First-principles data

| compound | symmetry | system | measured | method | remark | result |
|---|---|---|---|---|---|---|
| tetragonal AlFeLa₂O₆ | #123 | - | - | GGA-PBEsol | - | lattice parameter a 3.775 angstrom; length of lattice vector c 7.610 angstrom; crystal density 6.992 g cm⁻³; mean nearest-neighbor separation 2.041 angstrom |
| Li8SiO6 | P63cm | - | - | DFT-LDA | - | enthalpy of formation -2.44 eV atom⁻¹ |
| orthorhombic Mn₂O₅Sr₂ | #55 | - | volume = 12.58 Å³/atom (diffraction) | r2SCAN meta-GGA | not the ground state | V/N 12.7 Å3/atom |
| monoclinic AlGa₇P₆Sb₂ | #6 | - | - | GGA-PBE | doubtful: the gap is so narrow that the bands may be crossed or inverted | calculated electronic band gap 0.11 eV |
| rhombohedral Ge₂Mn₃Ni₃ | #166 | - | - | r²SCAN+rVV10 | - | magnetic moment 0.99 μB per atom |
| La3Pb | Pm-3m | - | - | PET-OMat-S (machine-learned potential) | - | lowest optical-branch frequency at the BZ center (negative for an imaginary mode) 68.53 cm⁻¹ |
| tetragonal PbSeSnTe | #123 | -1.5% biaxial strain parallel to (001) | - | MACE-MPA-0 (machine-learned potential) | - | V/N 31.0 Å3/atom |
| P2S5 | Fdd2 | - | - | SevenNet-l3i5+D3(BJ) (machine-learned potential) | - | V/N 24.3 Å3/atom |
| tetragonal FO₂Ta | #123 | uniaxial strain ∥ [001]: -2.4% | - | GGA-PBE | - | mean lateral strain ε_lat 0.096 % |
| monoclinic NbO₅Ta | #10 | +1.12% [010]/[100] shear strain | - | PET-MAD-S 1.6 (machine-learned potential) | - | energy relative to the unstrained structure -2.169 meV atom⁻¹; shearing stress 0.578 GPa |
| GaIn3As4 | R3m | - | - | PET-MAD-S 1.6 (machine-learned potential) | - | V/N 27.0 Å3/atom |
| trigonal CuScTe₂ | #156 | uniaxial strain ∥ [11-20]: +2% | - | GGA-PBE | - | lattice parameter a 4.234 angstrom; length of lattice vector c 6.756 angstrom; crystal density 5.683 g cm⁻³; mean nearest-neighbor separation 2.673 angstrom; d_min(Sc–first shell) 2.908 angstrom; longest center-to-vertex distance in the Sc coordination polyhedron 3.041 angstrom |
| orthorhombic AgGaO₄V | #74 | - | - | r2SCAN meta-GGA | - | max. atomic spin moment m_s 1.140 Bohr magnetons |
| SrBi2O4 | - | sheet, +1.5% biaxial strain in its plane | - | GGA-PBE | - | mean nearest-neighbor separation 2.146 angstrom; thickness t measured between outermost atomic centres 6.387 angstrom; d_min(Bi–first shell) 2.040 angstrom; longest center-to-vertex distance in the Bi coordination polyhedron 2.319 angstrom |
| GaAlSb2 | P3m1 | - | - | SCAN | - | calculated lowest direct bandgap 0.251 eV |
| hexagonal C₂HfSi | #186 | - | - | revPBE | - | V/N 13.5 Å3/atom |
| LaFeS3 | R3m | - | - | GGA-PBE | - | enthalpy of formation -1.05 eV atom⁻¹ |
| wurtzite AlN | - | +2.4% [0001]/[1-100] shear strain | - | RPBE+D4 | - | energy relative to the unstrained structure 2.074 meV atom⁻¹; shearing stress 2.681 GPa |
| trigonal CuTe₆Zn₅ | #156 | - | - | PET-OMat-S (machine-learned potential) | - | V/N 28.9 Å3/atom |
| GeSn5N8 | Pm | - | - | PBE+D3(BJ) | doubtful: it includes the strain energy of another functional's geometry | enthalpy of formation 0.19 eV atom⁻¹ |
| monoclinic AlCo₈Ta₃ | #12 | - | - | EAM (force field) | - | V/N 12.6 Å3/atom |
| monoclinic AlAs₆Ga₆Sb | #8 | under 4 GPa | - | GGA-PBEsol | - | lattice parameter a 13.25 angstrom; b 4.000 angstrom; length of lattice vector c 11.99 angstrom; crystal density 5.340 g cm⁻³; mean nearest-neighbor separation 2.432 angstrom; d_min(Al–first shell) 2.411 angstrom |
| willemite-II Si3N4 | I-43d | at 15 GPa | Si3N4 (amorphous) at ambient pressure: band gap = 5.0 eV (stoichiometric) | HSE06@PBE | - | calculated electronic band gap 5.63 eV |
| MgZn3S2Te2 | P3m1 | - | - | PBE+D3(BJ) | - | enthalpy of formation -0.67 eV atom⁻¹ |